{"formula": "PdCd₃", "sg": "Pm3̄m", "case": "point defect Pt_Pd, 1 in 8", "xc": "DFT-PBEsol", "lattice constant a [Å]": 4.159, "mean distance from the doped site to its 12 nearest neighbours [Å]": 2.940, "change in volume per atom [%]": -0.024}
{"formula": "Cd₂ZnCl₆", "sg": "P3̄m1", "xc": "r2SCAN+D3(BJ)", "lattice constant a [Å]": 3.725, "lattice constant c [Å]": 17.51}
{"formula": "tetragonal WO3", "sg": "P4/ncc", "xc": "DFT-PBEsol", "lattice constant a [Å]": 5.250, "lattice constant c [Å]": 7.852, "experimental value": "a = 5.288, c = 7.863 Å (diffraction)"}
{"formula": "InGa₂Al₃As₆", "sg": "Cm", "xc": "DFT-PBEsol", "lattice constant a [Å]": 15.07, "lattice constant b [Å]": 4.049, "lattice constant c [Å]": 9.645, "density [g/cm³]": 4.602, "mean distance to the nearest neighbour [Å]": 2.462, "β of the conventional cell [°]": 105.8}
{"formula": "ordered Ge₁.₅Si₁.₅N₄", "sg": "Pm", "xc": "DFT (LDA)", "lattice constant a [Å]": 7.785, "lattice constant b [Å]": 2.983, "lattice constant c [Å]": 7.817}
{"formula": "NbC", "sg": "P-6m2", "xc": "DFT-PBEsol", "lattice constant a [Å]": 3.027, "lattice constant c [Å]": 2.860, "density [g/cm³]": 7.679, "mean distance to the nearest neighbour [Å]": 2.258, "mean distance from Nb to its 6 nearest neighbours [Å]": 2.258, "experimental value": "NbC (cubic, Fm-3m): density 7.82 g/cm³ (theoretical (fully dense))"}
{"formula": "Pb2CGe", "sg": "R3m", "xc": "DFT-PBEsol", "lattice constant a [Å]": 4.047, "lattice constant c [Å]": 20.96, "density [g/cm³]": 8.362, "mean distance to the nearest neighbour [Å]": 2.414, "shortest distance between two atoms [Å]": 2.283}
{"formula": "Cd₂SbTaAs₄", "sg": "Pmm2", "case": "point defect Si_As (next to 2 Cd and 2 Sb), 1 in 16", "xc": "DFT-PBEsol", "lattice constant a [Å]": 4.191, "lattice constant b [Å]": 8.744, "lattice constant c [Å]": 5.999, "mean distance from the doped site to its 4 nearest neighbours [Å]": 2.583, "change in volume per atom [%]": -0.832}
{"formula": "In₃Ga₂P₄As", "sg": "Cm", "xc": "DFT-PBE", "lattice constant a [Å]": 7.132, "lattice constant b [Å]": 4.120, "lattice constant c [Å]": 17.06}
{"formula": "ordered GeSe₀.₅Te₀.₅", "sg": "Cm", "xc": "DFT-PBEsol", "lattice constant a [Å]": 7.163, "lattice constant b [Å]": 4.044, "lattice constant c [Å]": 6.971, "β of the conventional cell [°]": 109.1}
{"formula": "In₆P₅As", "sg": "C222", "xc": "DFT (r2SCAN)", "lattice constant a [Å]": 5.939, "lattice constant b [Å]": 17.82, "lattice constant c [Å]": 5.939}
{"formula": "RuNiSi2", "sg": "P21", "case": "As substituting for Si (next to 3 Ni, 4 Ru and 6 Si), 1 in 16", "xc": "DFT-PBEsol", "lattice constant a [Å]": 4.571, "lattice constant b [Å]": 4.622, "lattice constant c [Å]": 4.565, "mean distance from the doped site to its 13 nearest neighbours [Å]": 2.662, "change in volume per atom [%]": 0.796}
{"formula": "LiYS₂", "sg": "R3̄m", "xc": "DFT-PBE", "lattice constant a [Å]": 3.908, "lattice constant c [Å]": 18.52, "experimental value": "a = 3.898, c = 18.56 Å"}
{"formula": "orthorhombic ZnGeN2", "sg": "Pna21", "xc": "DFT-PBEsol", "lattice constant a [Å]": 5.447, "lattice constant b [Å]": 6.412, "lattice constant c [Å]": 5.189, "density [g/cm³]": 6.085, "mean distance to the nearest neighbour [Å]": 1.899, "shortest distance between two atoms [Å]": 1.856, "experimental value": "a = 5.467, b = 6.446, c = 5.191 Å (powder XRD, on the paper's own axes)"}
{"formula": "LiVF₃", "sg": "R3c", "case": "point defect Ti_V, 25% Ti", "xc": "DFT-PBEsol", "lattice constant a [Å]": 5.160, "lattice constant c [Å]": 14.10, "mean distance from the doped site to its 6 nearest neighbours [Å]": 2.091, "change in volume per atom [%]": 1.243}
{"formula": "Nb₂W₂Mo", "sg": "Cm", "case": "point defect Zr_Nb (8-fold site), 10% Zr", "xc": "DFT (r2SCAN)", "lattice constant a [Å]": 10.18, "lattice constant b [Å]": 3.213, "lattice constant c [Å]": 7.203, "mean distance from the doped site to its 8 nearest neighbours [Å]": 2.834, "change in volume per atom [%]": 0.697}